Computed values

Task: estimate the r²SCAN result for Sr₂ScPaO₆ (space group I4/m, No. 87).
Answer: magnetic moment 0.00 μB per atom

In the lab, InSb (F-43m) shows a volume of 33.85 Å³/atom (diffraction).
Q: What does r²SCAN+rVV10 give for indium monoantimonide-IV (space group Cmcm, No. 63)?
A: The volume is 27.9 Å³ per atom.

Q: What does r²SCAN+rVV10 give for lithium phosphorodifluoridate (LiPO₂F₂) (space group Cmcm, No. 63)?
A: The density is 2.70 g/cm³, the energy above competing phases is 0 meV/atom and the cohesive energy is 4.82 eV/atom.

Task: estimate the r²SCAN+rVV10 result for CsRbSe (space group P4/nmm, No. 129).
Answer: volume 45.3 Å³ per atom

Experiment gives V2O3 (R-3c) a volume of 9.91 Å³/atom (diffraction).
Task: estimate the r²SCAN+U result for V2O3 (space group C2/m).
Answer: volume 13.6 Å³ per atom

Task: estimate the r²SCAN result for KAuSe₂ (space group P4/mbm, No. 127).
Answer: density 5.86 g/cm³, energy above competing phases -51 meV/atom and cohesive energy 3.04 eV/atom

Q: What does G0W0 with spin-orbit coupling give for Rb₂LiTaO₄ (space group Cmc2₁, No. 36)?
A: The calculated band gap is 6.50 eV.

Q: What does HSE give for ordered Ga₀.₅Al₀.₅As (space group Pna2₁, No. 33)?
A: The calculated least direct gap is 1.95 eV.

Q: What does HSEsol give for Cs₃Si₃P₅ (space group Pmm2, No. 25)?
A: The volume is 26.4 Å³ per atom.

Task: estimate the G0W0@r²SCAN (with r²SCAN's spin-orbit coupling added) result for lead difluoride (PbF₂) (space group P6̄2m, No. 189).
Answer: calculated least direct gap by G0W0 with spin-orbit coupling 5.23 eV and calculated excess of the least direct gap over the band gap by G0W0 with spin-orbit coupling 0.06 eV

Task: estimate the r²SCAN result for half-Heusler LiAlGe.
Answer: bulk modulus 62 GPa

Q: What does GGA-PBE give for HoPd₂Ge (space group Pnma, No. 62)?
A: The formation energy is -0.91 eV per atom.